Calculated properties

Zn₂TeSe (P-4m2, #115), substitutional Li on the Zn site (Li_Zn)
functional: a hydrogen-like model (on r²SCAN+rVV10's band mass)
remark: a hydrogen-like estimate
acceptor level above the VBM: 0.07 eV
deepest defect transition level, from the nearer of the VBM and CBM: 0.07 eV

NdIrIn₂ (Cmcm, #63)
functional: r²SCAN+rVV10
compression modulus: 100 GPa

SrMg₂(PO₄)₂ (P-3, #147)
functional: PBE0
calculated minimum vertical gap between the valence and conduction bands: 7.44 eV
mass per unit volume: 2.90 g/cm3
energy relative to the most stable decomposition products: 4 meV/atom

V₂Cr₂C₃ (Cmcm, #63)
functional: r2SCAN
largest atomic magnetic moment: 1.47 μ_B
μ_0M_s: 0.00 T
abs((N_↑ − N_↓)/(N_↑ + N_↓)) at EF: 0.00 %

Cu₂InBS₄ (I-42m, #121)
functional: r2SCAN
calculated energy gap: 0.6 eV

MgZn3O4 (Pmn21), (010) surface, on: cation
functional: r2SCAN
energy of adsorption of H₂O at a metal or metalloid ion site: -1.16 eV
energy of adsorption of NH₃ at a metal or metalloid ion site: -1.28 eV
H₂O adsorption energy minus NH₃ adsorption energy on a metal/metalloid cation: 0.12 eV

YAl₇N₈ (Cm, #8), substitutional Ni on the Al site (Ni_Al)
functional: the study of a defect (r²SCAN, against HSE06's band edges)
E_f(defect) at EF = (EV + EC)/2 for the most favorable chemical potentials: 2.39 eV

YRh₁₆Pt₇ (Cm, #8)
functional: r2SCAN
compression modulus: 254 GPa

BaMgSi (P4/nmm)
functional: r2SCAN
compression modulus: 36 GPa

2H-AuAlO₂ (P6₃/mmc, #194), (20-21) surface
functional: r2SCAN
remark: may be polar
surface formation energy: 1.2 J/m²

Sc₈Ni₂Ru (C2/m, #12)
functional: r2SCAN
net magnetization: 0.0 μB per atom

LaAuO₃ (Pbcm, #57)
functional: r²SCAN (on a learned potential's structures, which DFT didn't relax again where its forces were small, with any size correction from that potential's own relaxations)
remark: here with no correction for the supercell's size
V_O hopping barrier E_mig for the easiest percolating pathway: 0.91 eV

TlB15As8P8 (C2), (10-1) surface
functional: r2SCAN
valence band maximum below the vacuum level: 5.0 eV

Ti₄NiAg (P4/mmm, #123), (001) surface, treated as non-magnetic
functional: PBEsol
surface formation energy: 1.5 J/m²

W₃₁Sn (Fm-3m, #225), dilute Sn impurity
functional: r2SCAN
dissolution energy of the dopant: 1.79 eV
E_sol(dopant) at the solubility limit: 1.79 eV
volume change per dopant atom: 3.5 Å^3
Eb (solute–vacancy): 0.87 eV

Nb₂Co₃Ga (P6₃/mmc, #194)
functional: r2SCAN
heat of formation: -0.2 eV atom⁻¹

Pt2Mo-type VNi2 (Immm), face: (0 1 0)
functional: r2SCAN
Wulff-shape surface energy Σγ_hkl A_hkl/ΣA_hkl: 2.78 J/m²
flatness of the crystal's equilibrium form: 1.09
degree of elongation of the equilibrium particle shape: 1
particle sphericity from the Wulff construction: 0.95
formation energy of a 5-nanometer particle: 0.019 eV atom⁻¹
proportion of the equilibrium crystal habit covered by {010} faces: 3 %

Sr₂HoSbO₆ (Fm-3m, #225)
functional: r2SCAN
remark: 4f levels left out
calculated energy gap: 4.6 eV

NaCu₃Sb₂ (P-3m1, #164), (01-12) surface
functional: r2SCAN
surface formation energy: 0.6 J/m²

LiSmO2 (P21/c)
functional: HSE06
remark: 4f levels left out
calculated energy gap: 5.2 eV

Zr₄RhAg (P4/mmm, #123), (001) surface, slab: large
functional: RPBE
Ead of H using RPBE: -0.696 eV

Sr15CaGe16O48 (Fm-3m)
functional: r²SCANh
heat of formation: -2.4 eV atom⁻¹

Fe₃Ni₂ (P4/mmm, #123)
functional: r2SCAN
net magnetization: 1.9 μB per atom
expt.: Fe0.6Ni0.4 (alloy, Fm-3m): saturation moment per atom = 1.78 μB (magnetisation)

GdNi(SO₄)(OH)₃ (Pnma, #62)
functional: r²SCAN+U
remark: the magnetic order is undecided
net magnetization: 0.0 μB per atom